Relaxed structures from a DFT study of Re on Pb's site in PbZrO3 (Pbam)

They can include metastable forms and reference structures, such as a clean host or a free molecule. Learned potentials proposed many of the starting structures, and made any amorphous part.

A periodic cell (O48Pb15ReZr16, charge -2, net moment 1 μB), relaxed in DD-RSH-CAM with forces of up to 0.15 eV/Å left:
80
Lattice="-5.9157 0 8.2202 5.9157 0 8.2202 0 11.8259 0" pbc="T T T"
O 0.294 2.65 1.927
O -0.111 8.869 1.854
Zr 1.402 4.426 2.085
Zr -1.393 7.368 2.06
O -0.184 11.574 2.089
O -0.12 5.787 2.261
O -1.377 1.293 4.097
Re 0.224 2.644 4.109
O 1.729 4.051 4.115
Pb -1.603 4.586 4.12
Pb 1.926 7.435 4.076
O -1.737 7.642 4.105
O 1.26 10.156 4.106
Pb -1.063 10.555 4.105
O 2.884 5.895 5.851
O -0.132 5.783 5.954
O 2.951 0.01 6.101
Zr 4.343 1.426 6.141
Zr 1.403 4.441 6.141
O -3.201 6.134 6.106
Zr 1.605 10.375 6.142
O -0.187 11.579 6.12
O -3.002 0.075 6.209
Zr -1.469 1.524 6.156
Zr -1.396 7.379 6.153
Zr -4.355 10.428 6.171
O 0.307 2.659 6.295
O -2.741 3.124 6.327
O 3.221 3.131 6.338
O 2.814 8.752 6.258
O -3.029 8.861 6.395
O -0.111 8.874 6.353
Pb -1.128 10.368 7.91
Pb -4.071 7.529 8.038
Pb -4.708 1.577 8.09
Pb 4.064 4.34 8.144
O 4.747 1.33 8.171
O 1.704 4.54 8.185
O -1.74 7.186 8.219
O 4.173 7.17 8.214
O -4.679 10.496 8.218
O 1.228 10.49 8.211
O -1.174 1.331 8.254
Pb 1.195 1.57 8.338
Pb -1.861 4.329 8.302
O -4.229 4.527 8.251
Pb 1.853 7.516 8.382
Pb 4.798 10.354 8.515
O 2.879 8.849 10.037
O 0.246 2.777 10.114
O -2.72 3.113 10.08
O 3.172 3.117 10.107
O 2.923 0.061 10.206
Zr -1.408 7.391 10.25
O -3.109 8.749 10.2
O -0.062 8.877 10.244
Zr 1.566 10.424 10.25
O -2.949 0.002 10.339
Zr -1.567 1.438 10.292
Zr 4.436 1.512 10.259
Zr 1.405 4.488 10.295
O -0.132 5.803 10.314
O 2.726 6.123 10.334
Zr -4.31 10.384 10.288
O -3.035 5.899 10.579
O -0.015 11.795 10.586
O -1.261 1.813 12.327
O 1.41 4.208 12.329
Pb 1.856 7.476 12.316
O -1.662 7.566 12.327
O 1.411 10.097 12.322
Pb -0.976 10.276 12.283
Pb 1.093 1.649 12.355
Pb -1.755 4.459 12.374
O -0.011 11.804 14.059
O -0.152 5.787 14.331
Zr 1.405 4.498 14.365
Zr -1.411 7.407 14.398
O -0.038 8.857 14.436
O 0.263 2.765 14.518

A periodic cell (O48Pb15ReZr16, charge -3), relaxed in DD-RSH-CAM:
80
Lattice="-5.9157 0 8.2202 5.9157 0 8.2202 0 11.8259 0" pbc="T T T"
O 0.33 2.635 1.98
O -0.154 8.905 1.954
O -0.111 11.587 2.018
Zr -1.467 1.561 2.082
Zr 1.321 4.446 2.097
O -0.082 5.87 2.056
Zr -1.434 7.375 2.064
O -1.185 1.153 4.105
Re 0.255 2.739 4.108
O 1.817 4.266 4.106
Pb -1.636 4.472 4.104
O -1.721 7.532 4.106
Pb 1.809 7.715 4.113
O 1.278 10.161 4.108
Pb -1.073 10.578 4.123
O 2.975 0.004 6.141
Zr -1.474 1.557 6.128
O -2.879 2.989 6.113
Zr 1.318 4.456 6.113
O 2.769 8.723 6.052
Zr 4.396 1.405 6.196
O 0.321 2.64 6.239
O 3.257 3.127 6.202
O -0.091 5.869 6.157
Zr -1.435 7.383 6.156
O -3.126 8.775 6.178
O -0.156 8.915 6.249
Zr 1.603 10.427 6.159
Zr -4.355 10.459 6.196
O -0.117 11.588 6.187
O -2.896 11.802 6.202
O 2.882 5.873 6.432
O -3.109 6.004 6.435
Pb 4.048 4.504 7.922
Pb -1.112 10.351 7.874
Pb -4.667 1.795 8.096
O -1.21 1.418 8.221
O 4.71 1.435 8.21
O -4.363 4.147 8.228
O 1.571 4.141 8.196
Pb -4.045 7.489 8.19
O 4.22 7.545 8.189
O -1.7 7.566 8.242
O -4.61 10.266 8.222
O 1.291 10.273 8.212
Pb 1.249 1.789 8.312
Pb 1.877 7.491 8.273
Pb -1.855 4.499 8.52
Pb 4.814 10.335 8.565
O -3.032 5.878 9.982
O 2.807 5.996 9.987
O -0.146 5.784 10.12
Zr -1.517 1.422 10.239
O 0.22 2.758 10.185
O -2.668 3.126 10.222
O 2.789 8.775 10.225
Zr 1.589 10.46 10.231
O 3.025 11.809 10.219
O 3.048 2.999 10.317
Zr 1.447 4.501 10.286
Zr -1.413 7.379 10.286
Zr -4.312 10.431 10.279
O -2.915 11.811 10.318
O -3.147 8.722 10.387
O -0.104 8.876 10.472
O -0.014 11.755 10.521
O -1.258 1.76 12.327
O 1.252 4.238 12.324
O -1.794 7.266 12.323
O 1.45 10.155 12.321
Pb -0.981 10.304 12.252
Pb 1.147 1.792 12.352
Pb -1.74 4.122 12.355
Pb 1.799 7.823 12.361
O -0.071 8.858 14.193
O 0.003 11.784 14.152
O 0.226 2.761 14.447
Zr 1.445 4.517 14.368
Zr -1.407 7.398 14.363
O -0.147 5.789 14.506

A periodic cell (O48Pb15ReZr16, charge +1), relaxed in DD-RSH-CAM:
80
Lattice="-5.9157 0 8.2202 5.9157 0 8.2202 0 11.8259 0" pbc="T T T"
O -0.097 11.654 1.774
O -0.168 8.875 1.896
Zr -1.416 7.273 2.025
Zr 1.437 4.399 2.108
O -0.041 5.779 2.199
O 0.19 2.649 2.5
O -1.464 1.436 4.026
Pb -1.856 4.483 4.141
Pb 1.818 7.538 4.079
O -1.659 7.675 4.071
O 1.275 10.102 4.054
O 1.518 3.836 4.226
Pb -1.129 10.094 4.161
Re 0.402 2.163 4.412
O 0.276 0.404 5.611
O 2.968 5.892 5.733
O -2.965 5.929 5.835
O 0.019 5.968 6.036
Zr 4.365 1.442 6.137
O -3.191 8.685 6.146
O -0.292 9.129 6.115
Zr -4.324 10.42 6.133
Zr 1.563 10.505 6.083
Zr -1.5 1.479 6.154
O 0.206 2.919 6.242
O -2.745 3.1 6.23
Zr 1.459 4.58 6.234
Zr -1.399 7.394 6.179
O 2.725 8.774 6.186
O 3.101 11.747 6.187
O -2.84 11.76 6.203
O 3.24 3.134 6.298
Pb -4.756 1.476 7.941
O 1.194 10.301 8.11
O -1.291 1.609 8.233
O 4.769 1.74 8.203
Pb 4.12 4.131 8.246
O 1.724 4.566 8.227
O 4.163 7.284 8.17
O -1.735 7.385 8.21
Pb -4.158 7.739 8.239
Pb 1.818 7.78 8.165
O -4.553 10.09 8.177
Pb -1.79 4.04 8.291
O -4.285 4.355 8.281
Pb -1.168 10.234 8.436
Pb 4.798 10.207 8.362
Pb 1.169 1.517 8.546
O 2.798 8.798 10.034
O 2.886 0.024 10.06
O 3.128 3.025 10.08
O -0.007 11.823 10.057
Zr 4.377 1.368 10.213
O 0.241 2.793 10.232
O -2.729 3.078 10.203
O -3.195 8.665 10.177
O -0.227 8.977 10.183
O -2.903 11.722 10.225
Zr -1.598 1.385 10.329
Zr 1.419 4.529 10.277
Zr -1.453 7.3 10.264
Zr -4.386 10.401 10.274
Zr 1.534 10.376 10.266
O -0.094 5.837 10.371
O 2.938 5.898 10.565
O -3.023 5.811 10.687
O -1.21 1.575 12.337
Pb 1.183 1.807 12.349
O 1.625 4.144 12.332
O -1.668 7.708 12.297
O 1.294 10.258 12.288
Pb -1.795 4.373 12.381
Pb -1.132 10.036 12.424
Pb 1.856 7.457 12.479
O -0.009 5.898 14.233
O -0.192 8.97 14.305
O 0.291 2.802 14.363
Zr 1.435 4.506 14.429
Zr -1.417 7.335 14.372
O 0.125 0.07 14.562

A periodic cell (O48Pb15ReZr16, charge +1, net moment 2 μB), relaxed in DD-RSH-CAM with forces of up to 0.18 eV/Å left:
80
Lattice="-5.9157 0 8.2202 5.9157 0 8.2202 0 11.8259 0" pbc="T T T"
O -0.091 11.662 1.764
O -0.179 8.889 1.917
Zr -1.404 7.275 2.023
Zr 1.441 4.399 2.098
O -0.023 5.796 2.186
O 0.215 2.659 2.438
O -1.497 1.47 4.043
Pb -1.915 4.522 4.127
Pb 1.826 7.521 4.092
O -1.647 7.681 4.072
Pb -1.129 10.077 4.136
O 1.265 10.112 4.054
O 1.591 3.85 4.21
Re 0.389 2.162 4.397
O 0.301 0.444 5.628
O 2.971 5.9 5.744
O -2.944 5.908 5.805
O 0.044 5.991 6.039
Zr 4.361 1.437 6.141
O -3.198 8.675 6.147
O -0.292 9.135 6.115
Zr -4.337 10.408 6.137
Zr 1.563 10.505 6.081
Zr -1.515 1.451 6.175
O 0.14 2.961 6.236
Zr 1.451 4.56 6.223
Zr -1.387 7.399 6.179
O 2.72 8.774 6.185
O -2.849 11.745 6.219
O 3.102 11.743 6.177
O -2.774 3.066 6.262
O 3.216 3.121 6.308
Pb -4.768 1.476 7.964
O 1.195 10.309 8.113
O -1.282 1.586 8.235
O 4.752 1.73 8.201
Pb 4.115 4.117 8.238
O 1.737 4.578 8.226
O 4.159 7.28 8.176
O -1.739 7.378 8.205
Pb 1.813 7.78 8.159
O -4.563 10.082 8.182
Pb -1.79 4.037 8.267
O -4.271 4.382 8.272
Pb -4.157 7.733 8.252
Pb 4.794 10.22 8.354
Pb 1.172 1.507 8.534
Pb -1.165 10.232 8.453
O 2.791 8.785 10.046
O 2.898 0.019 10.063
O 3.126 3.019 10.073
O 0.002 11.824 10.065
Zr 4.394 1.378 10.226
O 0.246 2.794 10.231
O -2.723 3.075 10.179
O -3.187 8.677 10.176
O -0.226 8.979 10.185
O -2.913 11.735 10.238
Zr -1.591 1.385 10.329
Zr 1.417 4.517 10.262
Zr -1.448 7.295 10.262
Zr -4.384 10.401 10.276
Zr 1.544 10.38 10.268
O -0.07 5.849 10.363
O 2.963 5.873 10.609
O -3.003 5.818 10.674
O -1.221 1.573 12.339
O 1.647 4.125 12.329
O -1.659 7.701 12.298
O 1.297 10.258 12.292
Pb 1.176 1.796 12.354
Pb -1.837 4.359 12.383
Pb -1.134 10.031 12.418
Pb 1.854 7.466 12.479
O 0.004 5.908 14.238
O -0.196 8.976 14.303
O 0.273 2.811 14.364
Zr 1.426 4.495 14.434
Zr -1.414 7.331 14.376
O 0.12 0.066 14.572

A periodic cell (O48Pb15ReZr16, charge +3, atomic moments summing to 1.9 μB), relaxed in r2SCAN with forces of up to 0.37 eV/Å left:
80
Lattice="-5.9157 0 8.2202 5.9157 0 8.2202 0 11.8259 0" pbc="T T T"
O -0.275 9.14 1.943
Zr -1.393 7.378 2.027
O 0.038 2.92 2.282
O 0.088 5.96 2.295
O 0.323 0.438 2.735
O -1.493 1.782 4.106
Re 0.485 1.885 4.106
O 1.684 3.405 4.106
Pb -1.78 4.577 4.106
Pb 1.695 7.377 4.107
O -1.641 7.739 4.108
O 1.34 9.969 4.107
Pb -1.16 10.176 4.104
O 0.327 0.441 5.479
O 2.971 5.8 5.648
O -2.908 5.875 5.837
O 0.034 2.924 5.926
O 0.089 5.959 5.915
Zr 4.356 1.471 6.141
Zr 1.572 10.395 6.112
O 3.179 11.637 6.11
O -2.824 11.691 6.137
Zr 1.484 4.414 6.175
Zr -1.387 7.377 6.189
Zr -4.382 10.337 6.173
Zr -1.596 1.449 6.253
O -0.277 9.14 6.275
O -3.189 8.667 6.369
O 2.709 8.713 6.39
O -2.877 2.986 6.472
O 3.109 3.041 6.524
Pb -4.677 1.385 7.98
O -1.114 1.19 8.193
O 4.802 1.178 8.241
Pb -1.759 4.345 8.215
Pb 4.153 4.344 8.22
O 1.709 4.767 8.176
O -1.783 7.065 8.239
O 4.14 7.071 8.193
Pb -4.183 7.468 8.196
Pb 1.733 7.477 8.242
Pb 4.628 10.282 8.16
O 1.145 10.665 8.164
O -4.201 4.773 8.258
Pb -1.279 10.288 8.28
O -4.771 10.656 8.266
Pb 1.24 1.386 8.458
O -2.795 3.053 9.919
O 3.043 2.988 9.961
O -3.203 8.712 10.045
O 2.743 8.682 10.047
O 0.12 2.894 10.079
O -0.224 9.02 10.094
Zr 4.319 1.447 10.181
Zr -1.561 1.467 10.294
Zr -4.434 4.416 10.257
Zr 1.409 4.462 10.276
Zr -1.457 7.388 10.299
Zr 1.529 10.331 10.267
Zr -4.342 10.392 10.322
O -2.75 11.648 10.312
O 3.084 11.696 10.299
O 0.185 0.151 10.455
O -0.045 5.907 10.503
O 3.006 5.878 10.593
O -2.953 5.803 10.791
Pb 1.149 1.5 12.318
O -1.283 1.725 12.328
O 1.617 4.101 12.328
Pb -1.549 4.517 12.311
Pb 1.81 7.431 12.349
O -1.657 7.821 12.326
O 1.34 10.072 12.327
Pb -1.181 10.253 12.356
O 0.19 0.153 14.193
O -0.022 5.927 14.154
Zr 1.407 4.456 14.378
Zr -1.459 7.38 14.355
O -0.243 9.039 14.535
O 0.109 2.9 14.593
